According to GGA-PBEsol, AgInS2 (R-3m) has a volume of 19.2 Å³ per atom. As measured, it has a volume of 19.76 Å³/atom (diffraction).
At the r2SCAN+rVV10 level, Hg2WO4 (C2/c) shows a volume of 15.9 Å³ per atom.
At the PET-MAD-S 1.6 (machine-learned potential) level, HfMoN4Ti2 (Pmmm) shows a volume of 10.2 Å³ per atom.
At the LAK level, Si4TaTi (Amm2) shows a volume of 14.7 Å³ per atom.
At the TM level, potassium tellurate (I4/mmm) shows a volume of 14.9 Å³ per atom. When K2TeO4 (Pnma) is measured, the volume is 18.52 Å³/atom (diffraction).
At the BEEF-vdW level, ordered GeS1.5Te0.5 (Pm) shows a volume of 24.2 Å³ per atom.
At the PET-OMAD-S (machine-learned potential) level, CuRuSc2 (P4/mmm) shows a volume of 16.1 Å³ per atom.
According to GGA-PBEsol, K3NbO4 (Imm2) has a volume of 22.7 Å³ per atom.
According to N12, MoRh2 (P6_3/mmc) has a volume of 14.4 Å³ per atom.
According to DFT-LDA, ordered W0.5Mo0.5Pt2 (P4/mmm) (+2.4% uniaxial strain along [001]) has a volume of 14.9 Å³ per atom.
At the TPSS level, AsBaO6Sb (P312) (at 16 GPa) shows a volume of 13.2 Å³ per atom.
According to GGA-PBEsol, AlHf2Rh6Sc3 (Immm) has a volume of 15.9 Å³ per atom.